Calculated properties

compound & space group & case & method & remark & result & experiment \\
\hline
ordered Mg$_{0.5}$Zn$_{0.5}$Se & R3m & - & PET-OMat-S (machine-learned potential) & without LO-TO splitting & highest optical phonon frequency at Γ 282 1/cm & - \\
BeBa$_3$N$_2$O & P4/mmm & - & PBEsol & - & CBM effective mass 0.50 m_e & - \\
AlY$_2$Si$_3$ & Imm2 & - & PET-OMat-S (machine-learned potential) & - & volume 19.7 Å^3/atom & - \\
AlCuNiTa & F-43m & using the TaIrCuAl cell parameters & PBEsol & - & magnetization M 0.00 Bohr magnetons per atom & - \\
Al$_3$RuZr$_2$ & R-3m & - & PBEsol & - & room-temperature resistivity 58.6 μΩ-cm & - \\
Bi$_2$Pt$_2$Pd & R-3m & (0001) in-plane biaxial strain of -2% & SevenNet-0 (machine-learned potential) & - & strain energy per atom 6.417 meV/atom; avg. in-plane stress (+ = tension) -2.353 GPa & - \\
Ga$_2$In$_2$YN$_5$ & Imm2 & - & B1WC & - & computed E$_g$ (direct) 1.656 eV & - \\
SnGe$_2$Pb$_5$ & R3m & - & SCAN+rVV10 & doubtful: it includes the strain energy of another functional's geometry & formation energy from the elements 0.15 eV/atom & - \\
Ti$_5$Ge & Cmmm & - & PBEsol & without LO-TO splitting & highest optical phonon frequency at Γ 283 1/cm & - \\
LuBiO3 & R3c & - & GAM & - & mean electronic dielectric constant ε$_∞$ 5.067; zero-frequency electronic refractive index (directional average) 2.251; signed birefringence (n$_ε$ − n$_ω$) -0.039 & - \\
Hg$_3$MgS$_2$Te$_2$ & Pm & - & HISS+SOC & - & CBM effective mass 0.09 m_e & - \\
Rh2Ni3 & Immm & -0.5% biaxial strain in the (100) plane & HSE06 & - & average DOS within approximately ±0.2 eV of the Fermi level 0.351 states/eV per atom; spin polarization near the Fermi level -37.44 %; largest atomic spin magnetic moment 1.162 μ_B; strain energy per atom -14.47 meV/atom; avg. in-plane stress (+ = tension) -0.021 GPa & - \\
PbMgLi$_2$Se$_4$ & I-4 & - & r2SCAN+rVV10 & - & hole eff. mass (directional harmonic avg.) 0.569 m_e & - \\
Sc2InGaN4 & P2/m & - & N12 & - & volume 10.9 Å^3/atom & - \\
HgCdSSe & Pmm2 & - & GW (G0W0@r2SCAN) & - & computed E$_g$ (direct) 0.651 eV & - \\
Ba2OsBiO6 & R-3 & at 3 GPa & HSE06 & not the ground state & volume 15.0 Å^3/atom & - \\
Ti2CuB2 & P4/mbm & - & PBEsol & - & volume 10.5 Å^3/atom & - \\
Ir$_2$RuVO$_8$ & Immm & - & PET-OMat-S (machine-learned potential) & - & shear modulus (VRH average) 99.04 GPa; Hill Young's modulus E$_H$ 260.0 GPa; highest Γ-point phonon frequency of the simulation cell 687.1 1/cm; Poisson's ratio ν$_H$ in the Hill approximation 0.313; v$_L$ (polycrystal) 6.525 km/s; transverse wave speed c$_T$ in a polycrystalline solid 3.407 km/s & - \\
wurtzite InP & P63mc & -1.5% biaxial strain in the (10-10) plane & PBEsol+D3(BJ) & - & computed band gap 0.62 eV & InP (P63mc): band gap 1.42 eV (nanostructure, 300 K, photoluminescence) \\
AuCd5 & P-62m & - & r2SCAN & - & volume 20.1 Å^3/atom & - \\
Pb$_4$S$_3$O & Pm & - & rVV10 & - & average distance from O to its 4 nearest neighbors 2.654 angstrom; average distance from S to its 4 nearest neighbors 2.958 angstrom & - \\
IrCuLaP$_2$ & I-4m2 & - & PBEsol & - & formation energy from the elements -0.85 eV/atom & - \\
MnAg$_2$SiS$_3$Se & Cm & - & r2SCAN & - & CBM effective mass 0.67 m_e & - \\
CuSi2P3 & Imm2 & - & r2SCAN & - & formation energy from the elements -0.27 eV/atom & - \\
MgTi2Pt3 & P4/mmm & - & PBEsol & - & lowest zone-center optical phonon frequency (negative if imaginary) 65.63 1/cm & - \\
Cu$_3$Sr$_2$Ge & R-3m & - & HISS & - & average DOS within approximately ±0.2 eV of the Fermi level 0.386 states/eV per atom & - \\
α-vanadium pentoxide & Pmmn & (100) in-plane biaxial strain of +3% & PBEsol & - & static dielectric constant 16.3 & unstrained V2O5 (Pmmn): static permittivity 13.84 \\
Au$_2$TiSc & P4/mmm & - & rev-vdW-DF2+SOC & - & computed band gap 0.00 eV & - \\
AgScO$_2$ & P6$_3$/mmc & +1% (0001) biaxial strain, out-of-plane dimension fixed & vdW-DF-cx & - & CBM effective mass 0.57 m_e & - \\
RbNa$_2$AgSO & #31 & - & r2SCAN+D3(BJ) & - & mean electronic dielectric constant ε$_∞$ 3.414; zero-frequency electronic refractive index (directional average) 1.848 & - \\
Ga2AlP2As & P-3m1 & at 6 GPa & PBEsol & - & unit-cell parameter a 3.534 angstrom; unit-cell parameter c 8.943 angstrom; density 5.206 g/cm³; average nearest-neighbour interatomic distance 2.502 angstrom; minimum distance from Ga to its nearest neighbors 2.476 angstrom; distance from Ga to its farthest first-shell neighbor 2.618 angstrom & - \\
Al$_2$BaH$_2$ & P-3m1 & - & PBEsol+D3(BJ) & - & formation energy from the elements -0.40 eV/atom & - \\